Calculated properties

* CaZnO2 (space group P3m1), -1.5% biaxial strain in the (11-20) plane: MACE-MPA-0 (machine-learned potential) atomic volume 15 A^3/atom
* SnO2 (space group P6222): AM05 atomic volume 23 A^3/atom [experiment: SnO2 (P42/mnm): volume 11.91 Å³/atom (diffraction)]
* LaYPt4Ga4 (space group P4mm, #99), pressurized to 12 GPa: DFT-PBEsol atomic volume 17 A^3/atom
* Ti3Nb3C4 (space group P3m1): DFT (LDA) atomic volume 12 A^3/atom
* K2PbCuI6 (space group Fm-3m, #225): DFT (r2SCAN) atomic volume 41 A^3/atom
* Al8P3NAs4 (space group R3m, #160): DFT-PBEsol atomic volume 20 A^3/atom
* Mn3SnO (space group P-4m2, #115): DFT-PBE atomic volume 15 A^3/atom
* Pt5PdGe2Si (space group Amm2): DFT-PBEsol atomic volume 15 A^3/atom
* W4Se7S (space group Cm, #8), -2% isotropic strain within the (001) plane: PET-OMAD-S+D3(BJ) (machine-learned potential) atomic volume 18 A^3/atom
* Ba10InAl10Bi (space group Pmm2, #25): DFT-PBEsol atomic volume 31 A^3/atom
* SiGe (space group Cm, #8), +1.5% [100] uniaxial strain: PET-OMat-S (machine-learned potential) atomic volume 22 A^3/atom
* Ni2PdIn3 (space group Cmmm, #65): DFT-PBEsol atomic volume 18 A^3/atom
* MnCuTe2 (space group P4/mmm, #123): DFT-PBEsol atomic volume 21 A^3/atom
* WMo3Se3S3Te2 (space group Pm, #6): MACE-MPA-0+D3(BJ) (machine-learned potential) atomic volume 21 A^3/atom
* W4S3Se5 (space group P3m1, #156): PBE+D3(BJ) atomic volume 19 A^3/atom
* Mn2AlB2 MAB phase, -2.4% [100] uniaxial strain: DFT-PBE atomic volume 9 A^3/atom [experiment: unstrained Mn2AlB2 (Cmmm): volume 9.35 Å³/atom (diffraction)]
* MnWSb2 (space group P-3m1): PET-OMat-S (machine-learned potential) atomic volume 21 A^3/atom
* ZrNbCN (space group P4/mmm, #123): DFT-PBEsol atomic volume 11 A^3/atom
* Mn5Si3-type Zr5Si3 (space group P63/mcm, #193): MACE-MPA-0 (machine-learned potential) atomic volume 19 A^3/atom [experiment: volume 18.71 Å³/atom (diffraction)]
* Al2PAs (space group R3m, #160), +2% isotropic strain within the (0001) plane: r2SCAN+D3(BJ) atomic volume 22 A^3/atom
* Zr5C2N3 (space group R-3m): DFT (LDA) atomic volume 12 A^3/atom
* C40 TaSi2, +1.5% [1-100] uniaxial strain: DFT (r2SCAN) atomic volume 15 A^3/atom [experiment: unstrained TaSi2 (P6422): volume 14.47 Å³/atom (diffraction)]
* AlB2-type TiB2 (space group P6/mmm): rev-vdW-DF2 atomic volume 8 A^3/atom [experiment: volume 8.59 Å³/atom (diffraction)]
* rock-salt HfN: DFT-PBEsol atomic volume 11 A^3/atom [experiment: volume 11.53 Å³/atom (diffraction)]
* Ga2AlAs3 (space group Imm2), +1.6% biaxial strain in the (001) plane: PET-OMat-S (machine-learned potential) atomic volume 24 A^3/atom
* Ni2GeSi (space group Pmn21, #31), +1.5% isotropic strain within the (001) plane: PET-MAD-S 1.6 (machine-learned potential) atomic volume 13 A^3/atom
* Li2MnN2 (space group P-3m1, #164): DFT (r2SCAN) atomic volume 8 A^3/atom
* CsAuCuCl3 (space group Ama2), -1.6% uniaxial strain along [100]: PET-MAD-S 1.6 (machine-learned potential) atomic volume 29 A^3/atom
* hcp Hf: DFT (r2SCAN) atomic volume 22 A^3/atom [experiment: volume 22.35 Å³/atom (diffraction)]
* CdAlS2Cl (space group P2/m, #10), pressurized to 3 GPa: PBEsol+D3(BJ) atomic volume 20 A^3/atom
* Ta2WCo9 (space group R3m, #160): DFT-PBEsol atomic volume 11 A^3/atom
* MnGa2Al (space group Fm-3m, #225): PET-OMat-S (machine-learned potential) (remark: not the ground state) atomic volume 17 A^3/atom